Simulation summary

According to DFT-PBEsol, magnesium ferrite (space group Imma, orthorhombic) has an electronic DOS in a window of about ±0.4 eV centered on the Fermi energy of 0.243 states/eV per atom, a DOS spin polarization near E$_{F}$ of 3.75 %, a Voigt–Reuss–Hill shear modulus of 70.12 GPa, a polycrystalline Young's modulus (Hill) of 184.2 GPa, a largest single-site spin moment (m$_{max}$) of 3.359 μB and a VRH Poisson's ratio of 0.313. Experiment gives MgFe2O4 (alloy, Fd-3m) a shear modulus of 80.1 GPa (ultrasonics at 300 MPa). Experiment gives MgFe2O4 (spinel, Fd-3m) an ordered moment of 3.89 μB (for Fe, Fe3+ on tetrahedral A site, 14 mol% Mg on A sites, neutron diffraction).
According to DFT-PBEsol, PbSnGe$_{6}$Se$_{6}$Te$_{2}$ (space group Pm, monoclinic) has a unit-cell edge length a of 7.045 angstrom, a b-axis length of 4.053 angstrom, a c-axis lattice parameter of 13.79 angstrom, a mass per unit volume of 6.389 g/cm^3, an average nearest-neighbor distance of 2.764 angstrom and an angle between the a and c axes of the conventional cell of 100.2 °.
According to vdW-DF3-opt1, Al4GaN5 (space group I-4) (remark: doubtful) has a conduction-band effective mass of 0.38 m_0.
At the DFT-PBEsol level, Au$_{2}$In$_{3}$Sb$_{3}$P$_{2}$ (space group C2/m, monoclinic) shows an E$_{form}$ of 0.00 eV atom⁻¹.